Within PET-OMAD-S (machine-learned potential), CaMgSn (P4/nmm) is found to have a heat of formation of -0.58 eV atom⁻¹.

Within HSE06, ordered In$_{0.5}$Al$_{0.5}$P$_{0.5}$Sb$_{0.5}$ (Pm) is found to have a calculated band-gap energy of 0.83 eV.

Within LDA, Au$_2$AgZn (C2/m) (remark: doubtful: it includes the strain energy of another functional's geometry) is found to have a heat of formation of -0.13 eV atom⁻¹.

Within LDA, MgCrCl$_6$ (R$\bar{3}$) is found to have a calculated band-gap energy of 0.00 eV.

Within rVV10, ordered Hf$_{0.2}$Zr$_{0.8}$S$_2$ (C2/m) is found to have a hole effective mass (harmonic mean over directions) of 0.707 m_0, a VRH shear modulus G of 24.58 GPa, a Young's modulus E in the Hill approximation of 60.97 GPa and a ν$_H$ of 0.240.

CdZn4S3Te2 (R3m) (+1.5% biaxial strain in the (11-20) plane, other dimensions held) was studied in PBEsol, where its calculated lowest direct band-gap energy E$_{dir}$ equals 0.195 eV.

Na$_2$B$_2$ZrO$_6$ (R$\bar{3}$m) was studied in PBEsol, where its average volume per atom equals 11.6 Å^3/atom.

Experimentally, unstrained BeTe (F-43m) has a band gap of 2.8 eV. wurtzite BeTe (ε$_{biax}$ = -0.75% in the (11$\bar{2}$0) plane) was studied in HSE06, where its calculated band-gap energy equals 2.74 eV.

ScAl$_2$Si (I$\bar{4}$m2) was studied in PBEsol+SOC, where its heat of formation equals -0.45 eV atom⁻¹.

Within SCAN+rVV10, CaHfN$_2$ (I4$_1$/amd) is found to have a heat of formation of -1.80 eV atom⁻¹.

Within HSE06, SrAgSi$_3$ (I4mm) (ε$_{biax}$ = +1.2% in the (110) plane) is found to have a calculated band-gap energy of 0.00 eV.

HfCu$_2$Al (P6$_3$/mmc) (in the unit cell of TiCu$_2$Al) was studied in r²SCAN-L, where its near-Fermi-level density of states (DOS, window half-width ≈ 0.2 eV) equals 0.286 states/eV per atom.

ordered In$_{0.5}$Ga$_{0.5}$P$_{0.25}$As$_{0.75}$ (R3m) (+3% (10$\bar{1}$0) biaxial strain, out-of-plane dimension fixed) was studied in PET-OMAD-S (machine-learned potential), where its lowest ω$_{opt}$(Γ) (< 0 if imaginary) equals 38.13 cm⁻¹.

V2NbMoC3 (R3m) was studied in vdW-DF-cx, where its average volume per atom equals 10.7 Å^3/atom.

In the lab, unstrained Mn3Ga (D022, I4/mmm) shows a saturation moment per atom of 0.26 μB. Within WC, D022-Mn$_3$Ga (-2% uniaxial strain parallel to [001]) is found to have a net magnetic moment μ of 0.43 μB/atom.

Nb$_2$W$_3$Mo$_4$ (P$\bar{3}$m1) (ε$_{biax}$ = -0.5% in the (0001) plane) was studied in PET-MAD-S 1.6 (machine-learned potential), where its average volume per atom equals 16.2 Å^3/atom.

AlVW (P3m1) was studied in LDA, where its calculated band-gap energy equals 0.00 eV.

Within rev-vdW-DF2, LaPdPb2Si (I4mm) is found to have an average volume per atom of 25.5 Å^3/atom.

Within HSE06, NiSi$_2$ (Fm$\bar{3}$m) (ε$_{biax}$ = +3.6% in the (111) plane) (remark: without LO-TO splitting) is found to have a highest optical phonon frequency at Γ of 334 cm⁻¹.

Within PBEsol, Ba$_2$SrSc (P4mm) is found to have a θ$_D$ from the mean sound velocity of 145.4 K.

Ga$_4$NP$_2$As (Cm) (ε$_{biax}$ = +2.4% in the (001) plane) was studied in r2SCAN (remark: without LO-TO splitting), where its highest optical phonon frequency at Γ equals 547 cm⁻¹.

MgScInAl (Pmmm) was studied in HSE06 (remark: without LO-TO splitting), where its highest optical phonon frequency at Γ equals 287 cm⁻¹.

Measurements on unstrained Bi (R-3m) find a volume of 35.38 Å³/atom (diffraction). Within HSE12, α-Bi (ε$_{biax}$ = -0.8% in the (11$\bar{2}$0) plane) is found to have an average volume per atom of 35.7 Å^3/atom.

Lu$_2$MoO$_6$ (I$\bar{4}$2m) was studied in vdW-DF-cx, where its electron effective mass m* equals 2.35 m_0.